Simulation summary

When CNNbTi (No. 160) is calculated with r2SCAN, the volume is 10.4 Å³/atom.
We ran PET-OMAD-S (machine-learned potential) on wurtzite ZnTe (P63mc) and found that its volume is 28.0 Å³/atom. In the lab, it shows a volume of 27.59 Å³/atom (diffraction).
We ran GFN1-xTB (tight binding) on rock-salt PbSe (Fm-3m) (at 8 GPa) and found that its volume is 24.2 Å³/atom. Measurements on PbSe (Fm-3m) at ambient pressure find a volume of 28.67 Å³/atom (298 K, diffraction).
We ran PBEsol on Ba2LaSbO6 (R-3) and found that its volume is 15.9 Å³/atom.
When PtCu2 (P-3m1) is calculated with PBEsol, the volume is 12.8 Å³/atom.
When wurtzite Si0.5Ge0.5 (No. 186) is calculated with MACE-MPA-0 (machine-learned potential), the volume is 21.9 Å³/atom.
We ran PET-OMat-S (machine-learned potential) on perovskite-type BRh3Sc and found that its volume is 14.0 Å³/atom. When it is measured, the volume is 13.56 Å³/atom (diffraction).
We ran AM05 on L12 ScAl3 (Pm-3m) and found that its volume is 16.9 Å³/atom.
We ran PET-MAD-S 1.6 (machine-learned potential) on B2 GaRu (No. 221) (at 1.5 GPa) and found that its volume is 13.4 Å³/atom. Experimentally, GaRu (Pm-3m) at ambient pressure has a volume of 13.64 Å³/atom (diffraction).
We ran PET-OMAD-S (machine-learned potential) on PtAs2 (Pa-3) and found that its volume is 17.9 Å³/atom. Experimentally, it has a volume of 17.70 Å³/atom (diffraction).
We ran PBEsol on BN (No. 216) (+0.5% biaxial strain in the (001) plane) and found that its volume is 5.9 Å³/atom. In experiments on unstrained BN (F-43m), the volume is 5.91 Å³/atom (diffraction).
We ran PBE on Al3NiPtRh (No. 99) and found that its volume is 13.5 Å³/atom.
We ran PET-OMat-S (machine-learned potential) on cubic Rb2S and found that its volume is 40.1 Å³/atom. When Rb2S (Fm-3m) is measured, the volume is 37.31 Å³/atom (diffraction).
When SrMgO2 (P4/mmm) is calculated with SevenNet-l3i5+D3(BJ) (machine-learned potential), the volume is 13.9 Å³/atom.
We ran LDA on NaLi2Sb (Fm-3m) and found that its volume is 18.4 Å³/atom.
When L11 NiCu (R-3m) is calculated with MACE-MPA-0 (machine-learned potential), the volume is 11.4 Å³/atom.
We ran LDA on N2NbV (No. 187) and found that its volume is 9.3 Å³/atom.
We ran EAM (force field) on Ta3Au (Fm-3m) and found that its volume is 18.7 Å³/atom. When Ta3Au (Pm-3n) is measured, the volume is 17.78 Å³/atom (diffraction).
We ran LDA on AgCu2Ni (No. 123) and found that its volume is 12.0 Å³/atom.
We ran EDIP (force field) on 2H-CSi (No. 186) (+2% biaxial strain in the (0001) plane) and found that its volume is 10.7 Å³/atom. Experiment gives unstrained CSi (P63mc) a volume of 10.34 Å³/atom (diffraction).
When As2BGa (No. 115) is calculated with PBEsol, the volume is 18.0 Å³/atom.
When GePt (No. 194) is calculated with r2SCAN, the volume is 17.1 Å³/atom. Measurements on GePt (Pnma) find a volume of 16.14 Å³/atom (diffraction).
When ClLaO (No. 129) (at 4.5 GPa) is calculated with PET-MAD-S 1.6 (machine-learned potential), the volume is 18.5 Å³/atom. Experiment gives ClLaO (P4/nmm) at ambient pressure a volume of 19.46 Å³/atom (diffraction).
When zinc-blende BP is calculated with r2SCAN, the volume is 11.6 Å³/atom. When BP (F-43m) is measured, the volume is 11.77 Å³/atom (diffraction).